Computed values

formula	symmetry	case	method	remark	top optical phonon [cm-1]	experimental value
zinc blende CuI	-	-	DFT (PBEsol)	without LO-TO splitting	146	highest zone-centre phonon 133.3 cm⁻¹ (zinc blende (gamma), single crystal, 10 K, first-order Raman scattering)
3C-GaP	-	-	DFT (PBEsol)	without LO-TO splitting	357	highest zone-centre phonon 367 cm⁻¹ (zinc blende, Raman spectroscopy)
wurtzite InN	P63mc, no. 186	-	DFT (PBEsol)	without LO-TO splitting	560	InN (F-43m): highest zone-centre phonon 457 cm⁻¹ (film, Raman scattering)
stannite-type Cu2ZnGeTe4	-	-	DFT (PBEsol)	without LO-TO splitting	222	-
fluorite-type CoSi2	Fm-3m, no. 225	pressure: 10 GPa	GFN1-xTB (tight binding)	without LO-TO splitting	384	-
C11b Ti2Pd	-	(001) plane strained biaxially by +1.5%, remaining dimensions unchanged	MEAM (force field)	doubtful: it relaxed to a cell whose proportions differ from the given one's by over 8%; without LO-TO splitting	254	-
Ta2WCN2	P-6m2, no. 187	-	PET-MAD-S 1.6 (machine-learned potential)	without LO-TO splitting	738	-
WSi2C3	I-4m2, no. 119	-	DFT (PBEsol)	without LO-TO splitting	787	-
NaRhO2	R-3m	-	DFT (PBE)	without LO-TO splitting	557	-
CsCl-type AgCd	-	pressure: 6 GPa	r2SCAN meta-GGA	without LO-TO splitting	151	-
Li2CN2	I4/mmm, no. 139	+1.8% shear, axes [100] and [001]	DFT (PBEsol)	without LO-TO splitting	2062	unstrained Li2CN2 (I4/mmm): highest zone-centre phonon 2035 cm⁻¹ (powder, diffuse-reflectance FTIR)
α-Zr	P63/mmc, no. 194	pressure: 6 GPa	PET-OMAD-S (machine-learned potential)	without LO-TO splitting	186	-
WMoC	R3m, no. 160	-	SevenNet-l3i5 (machine-learned potential)	without LO-TO splitting	509	-
LiMgN	F-43m	-	DFT (PBEsol)	without LO-TO splitting	492	-
MoSi2C3	P3m1, no. 156	-	PET-OMat-S (machine-learned potential)	without LO-TO splitting	800	-
rock-salt ScS	Fm-3m	at 2 GPa	MACE-MPA-0 (machine-learned potential)	without LO-TO splitting	298	-
gamma-TiAl	P4/mmm	-1.5% biaxial strain in the (001) plane	PET-OMAD-S (machine-learned potential)	without LO-TO splitting	301	-
L12 ScGa3	-	(111) plane strained biaxially by -2.25%, remaining dimensions unchanged	PET-OMAD-S (machine-learned potential)	without LO-TO splitting	276	-
B2 YZn	-	-	DFT (PBEsol)	without LO-TO splitting	148	-
rhombohedral Al4C3	R-3m, no. 166	(0001) in-plane biaxial strain of -1.6%	DFT (PBEsol)	without LO-TO splitting	854	unstrained Al4C3 (R-3m): highest zone-centre phonon 864.4 cm⁻¹ (powder, Raman)
frankdicksonite (BaF2)	-	-	DFT (PBEsol)	without LO-TO splitting	243	highest zone-centre phonon 240.9 cm⁻¹ (fluorite, single crystal, 300 K, Raman spectroscopy)
LiBaAs	P63/mmc, no. 194	-	DFT (PBEsol)	without LO-TO splitting	345	-
L11 PtCu	-	+4.5% uniaxial deformation along [0001]	EAM (force field)	without LO-TO splitting	216	-
rock salt ZrN	-	-	PET-OMAD-S (machine-learned potential)	without LO-TO splitting	502	-
NaCl-type HfB	-	-	DFT (PBEsol)	without LO-TO splitting	472	-
rock salt InSe	Fm-3m, no. 225	-	DFT (PBEsol)	without LO-TO splitting	101	InSe (gamma (layered), R3m): highest zone-centre phonon 227 cm⁻¹ (Raman)
MgHgS2	P-4m2	-	DFT (PBEsol)	without LO-TO splitting	347	-
B3 BeSe	-	-	DFT (PBEsol)	without LO-TO splitting	509	BeSe (F-43m): highest zone-centre phonon 501 cm⁻¹ (film, Raman scattering)
NbTiN2	P-6m2, no. 187	-	r2SCAN meta-GGA	without LO-TO splitting	678	-
HfSiO4	I41/amd	at 12 GPa	PET-OMAD-S (machine-learned potential)	without LO-TO splitting	1072	HfSiO4 (I41/amd) at ambient pressure: highest zone-centre phonon 1018 cm⁻¹ (Raman spectroscopy)
tetragonal BaO2	I4/mmm, no. 139	pressure: 5 GPa	DFT (PBEsol)	without LO-TO splitting	936	BaO2 (I4/mmm) at ambient pressure: highest zone-centre phonon 843 cm⁻¹ (powder, Raman)
WSi	P-6m2, no. 187	-	DFT (PBEsol)	without LO-TO splitting	412	-